DFT results

[r2SCAN] ordered Sn0.1875Ge0.0625Si0.75 [Cm], V_Sn^{0} center (next to 3 Si and 1 Sn), pure-element reservoirs, 32-atom supercell: ΔEf = 0.63 eV
[PBEsol] Pt3Ru3MoTa [P-6m2], Fe_Ru center, on 1 of 9 sublattice sites: substitutional energy = 0.33 eV
[rev-vdW-DF2] Pt5Se6Te4 [P3m1], Cl substituting for Se (site 4 of 6), 1 in 18: density of states within about 0.4 eV of the Fermi energy = 0.329 states/eV per atom
[HSE06] SnPb4Se4Te [Cm], (010) surface plane, t_film = 4.3 Å: calculated energy gap = 1.84 eV [measured: bulk SnPb4Se4Te (alloy, Fm-3m): band gap 0.14 eV (300 K, handbook value)]
[SCAN+rVV10] In4P3Sb [R3m], (11-20) surface, 10.7 Å film (remark: doubtful: it includes the strain energy of another functional's geometry): γ_surf = 0.64 J/m2
[r2SCAN] SrMgRh4 [F-43m], neutral O interstitial, 24-atom cell: largest atomic shift in the host crystal = 0.298 Å
[r2SCAN+SOC] ScRhPt2 [C2/m]: density of states within about 0.4 eV of the Fermi energy = 0.738 states/eV per atom
[r2SCANh] SnPb4Se3Te2 [I4mm]: calculated energy gap = 0.96 eV